DFT results

* carbon diselenide (No. 136), 0.5 GPa, relaxed from the P41212 structure: HSE06+D3 density 2.995 g/cm³, mean distance to the nearest neighbour 1.686 Å, shortest distance from C to another atom 1.686 Å
* intermetallic BaNiPb$_2$ (No. 63): r²SCAN+SOC density of states within about 0.2 eV of the Fermi level 0.636 states/eV per atom
* CH$_3$N$_3$O$_2$Se (No. 2), external pressure of 8 GPa: r²SCAN+D3(BJ) volume 9.2 Å³/atom
* CdLa2MnO6 (R-3): rVV10 volume 13.3 Å³/atom
* intermetallic NiAgCu$_6$ (No. 10), external pressure of 7.5 GPa: HSEsol+SOC calculated band gap 0.00 eV
* SrLaZn2Si2 (C2/m): PET-OMat-S (machine-learned potential) shear modulus (Hill average) 46.12 GPa, Young's modulus (Hill average) 110.8 GPa, highest zone-centre vibration of the computed cell 312.6 cm⁻¹, energy relative to the P-3m1 order 15.50 meV/atom, Poisson's ratio (Hill average) 0.201, longitudinal speed of sound in a polycrystal 5.012 km/s
* AgC6F5 (Cmcm), +2.25% shear strain between [001] and [100]: GLLB-SC calculated band gap 4.69 eV
* pentacene (No. 2), external pressure of 2 GPa: r²SCAN+D3(BJ) volume 8.1 Å³/atom; vs experiment: C22H14 (P-1) at ambient pressure: volume = 9.94 Å³/atom (200 K, diffraction)
* CaPbTe$_2$ (calcium lead telluride) (No. 123): r2SCAN volume 33.9 Å³/atom
* trigonal ordered W0.5Mo0.5AsBr (P3m1), +1% biaxial strain in the (0001) plane: r²SCAN+rVV10 mean electron effective mass 0.54 m_e
* GaAlTe3 (Cmc21): LDA (remark: doubtful: it includes the strain energy of another functional's geometry) formation energy -0.32 eV/atom
* intermetallic SrRhHgGa$_2$ (No. 123): LDA reflectance at 589 nm 47.67 %, refractive index at 589 nm 3.175, refractive index at 193 nm 0.975, extinction coefficient at 193 nm 1.817
* SbGa$_3$N$_2$P$_2$ (No. 156): WC density of states within about 0.2 eV of the Fermi level 0.208 states/eV per atom
* Cs2VCl5Br (I4mm): PET-OMat-S (machine-learned potential) elastic constant C44 4.10 GPa, Poisson's ratio (Hill average) 0.324, longitudinal speed of sound in a polycrystal 2.023 km/s, transverse speed of sound in a polycrystal 1.033 km/s, elastic Debye temperature 107.0 K
* CdGaSiN$_3$ (No. 9): HSE06 calculated smallest direct gap 3.609 eV, median energy of the optical transitions 9.217 eV
* YAl$_2$GaN$_4$ (yttrium aluminum gallium nitride) (No. 65), at the lattice parameters of ScAl$_2$GaN$_4$: mTASK mean electron effective mass 0.41 m_e